Crystal, Symmetry, System, measured, Functional, Remark, Result
hexagonal ScAl3, P6_3/mmc, elements: metals, -, r²SCAN, -, minimum site-exchange energy of two unlike atoms 2.28 eV
triclinic Sr7Cu16CoO24, P1, -, -, r2SCAN+U, the magnetic order is undecided, total magnetic moment per atom 0.06 Bohr magnetons per atom
trigonal Mg3HfCu8, P3m1, -, -, revTPSS, -, total magnetic moment per atom 0.00 Bohr magnetons per atom
cubic Ba2ZnTeO6, Fm-3m, -, "Ba2ZnTeO6 (12-layer polytype, R-3m): bulk modulus = 108 GPa (powder, synchrotron X-ray diffraction in a diamond anvil cell with neon)", r2SCAN+rVV10, -, incompressibility 138 GPa
rhombohedral LiSbTeO6, R3, -, -, r²SCAN, -, total magnetic moment per atom 0.00 Bohr magnetons per atom
monoclinic Sr7Ti12SnO32, Cm, -, -, HSE, -, total magnetic moment per atom 0.00 Bohr magnetons per atom
wurtzite MgS(10-10) surface, P6_3mc, -, -, band alignment in G0W0 (on r2SCAN's bands), -, G₀W₀ ionization energy (IE) of the lowest-energy facet 8.15 eV; G0W0 electron affinity 2.53 eV
Mn3Ge5Br16, C2/m, -, -, r²SCAN, -, formation energy from the elements -0.81 eV per atom
rhombohedral LaNi2Si(0001) surface, R-3m, -, -, r²SCAN, -, r²SCAN adsorption energy E_ads of molecularly adsorbed H2O -0.72 eV
MnFe7(PO4)8, Pm, -, -, r2SCAN+U, -, formation energy from the elements -2.21 eV per atom
hexagonal AlHf4N3, P6_3/mmc, Se_i, -, r²SCAN, -, relaxation volume of one Se interstitial 10.1 Å³; net cell magnetic moment change ΔM for one added Se atom 0.00 μB
Ruddlesden-Popper SrLa2Al2O7, -, -, -, derived from a search for surface states (r2SCAN), -, surface-to-bulk band gap ratio (semilocal DFT) 100 %
MnCo7, Fm-3m, interstitial Be, -, r²SCAN, -, interstitial beryllium binding energy -2.02 eV; relaxation volume of one Be interstitial 9.6 Å³; net cell magnetic moment change ΔM for one added Be atom -0.82 μB
orthorhombic Zr4CuO2, Cmcm, -, -, GGA-PBEsol, -, formation energy from the elements -1.66 eV per atom
Mn8Si2B3, Pmmn, (010) surface, -, r²SCAN, -, E_surf 2.15 J m⁻²
hexagonal Ru7B3, P6_3mc, isolated P impurity, -, r²SCAN, -, solution energy of P -0.60 eV; heat of solution of phosphorus at its solubility limit 0.79 eV; volume change per P solute atom 6.7 Å³
La3Ga4, R-3, (4-3-11) surface, -, r²SCAN, -, E_surf 0.87 J m⁻²
hexagonal BaNi2Al9(10-10) surface, P6/mmm, nonmagnetic calculation, -, r²SCAN, -, E_surf 1.02 J m⁻²
orthorhombic Fe4Zn(001) surface, Fmmm, -, -, RPBE, -, ΔE_O (RPBE) -0.69 eV; ΔE_C (RPBE) 1.05 eV; difference in energy of adsorption (C minus O) at the GGA-RPBE level 1.741 eV
orthorhombic CaNi2Al5(011) surface, Immm, nonmagnetic calculation, -, r²SCAN, -, E_surf 1.53 J m⁻²
SrLa4Si3O13, P-3, -, -, r²SCAN, -, atomic volume 14.1 Å3/atom
monoclinic Ba2MgO3, C2/c, -, -, r²SCAN, -, incompressibility 78 GPa
CrCu48Sn15, Fmm2, -, -, r²SCAN, -, calculated density 9.08 g/cm^3; decomposition energy (negative if stable) 39 meV atom⁻¹; cohesive energy (E_coh) 3.70 eV per atom; density of states at the Fermi energy 0.27 per eV per atom
cubic NbV7C8, Fm-3m, nonmagnetic calculation, -, r²SCAN, -, formation energy from the elements -0.52 eV per atom
L12 LaPd3(221) surface, -, -, -, r²SCAN, -, E_surf 1.34 J m⁻²
monoclinic Sr2Si5N8, Cc, -, -, r²SCAN, -, calculated density 3.80 g/cm^3; decomposition energy (negative if stable) 10 meV atom⁻¹; cohesive energy (E_coh) 5.72 eV per atom
L12 AgAu3, Pm-3m, -, -, r²SCAN, -, incompressibility 140 GPa
tetragonal Mg2PdCd2, I4/mmm, -, -, r²SCAN, -, atomic volume 19.3 Å3/atom
orthorhombic Sr3Mg2In9(001) surface, Immm, -, -, r²SCAN, -, E_vac − E_F 3.41 eV
rhombohedral Zr2AsTe2, R-3m, -, -, vdW-DF3-opt2, -, calculated density 6.66 g/cm^3; decomposition energy (negative if stable) -26 meV atom⁻¹; density of states at the Fermi energy 0.40 per eV per atom
tetragonal Sc2PdGa8(101) surface, P4/mmm, -, -, r²SCAN, -, E_vac − E_F 4.11 eV
Zn8ScIn8Al7O32, Fmm2, -, -, r2SCANh, -, formation energy from the elements -2.28 eV per atom